With PET-OMat-S (machine-learned potential), we obtain for Sr2CrTaO6 (P4/mcc) (remark: not the ground state) a volume per atom of 12.8 Å³/atom.
With r2SCAN, we obtain for Te (P3121) (+2.4% uniaxial strain along [0001]) a volume per atom of 36.0 Å³/atom. In experiments on unstrained Te (P3121), the volume is 34.00 Å³/atom (diffraction).
Calculations on V6CrGe (P3) with PBEsol yield a volume per atom of 12.9 Å³/atom.
Calculations on Hf2Zn3Al3 (Pmmm) with PBEsol yield a volume per atom of 16.0 Å³/atom.
With optB88-vdW, we obtain for carbon diselenide (CSe2) (P42/mnm) (at 3 GPa) a volume per atom of 24.0 Å³/atom.
Calculations on Ti4Co2CuIn4 (P2/m) with r2SCAN yield a volume per atom of 17.1 Å³/atom.
With r2SCAN, we obtain for 21R-SiC (R3m) a volume per atom of 10.3 Å³/atom. As measured, SiC (P3m1) has a volume of 10.34 Å³/atom (diffraction).
With r²SCAN+D3(BJ), we obtain for C6H4F8N2O6 (P-1) (-1% uniaxial strain along [100]) a volume per atom of 10.4 Å³/atom. In the lab, unstrained C6H4F8N2O6 (P-1) shows a volume of 11.69 Å³/atom (293 K, diffraction).
Calculations on Mn2NbTe4 (C2/m) with r2SCAN yield a volume per atom of 25.8 Å³/atom.
With LDA, we obtain for Hf2CrMn (Fm-3m) a volume per atom of 15.2 Å³/atom.
With PBEsol, we obtain for La4CuAg2In (R-3m) a volume per atom of 26.2 Å³/atom.
With r2SCAN, we obtain for W2Mn3Au (P63/mmc) (remark: doubtful) a volume per atom of 13.4 Å³/atom.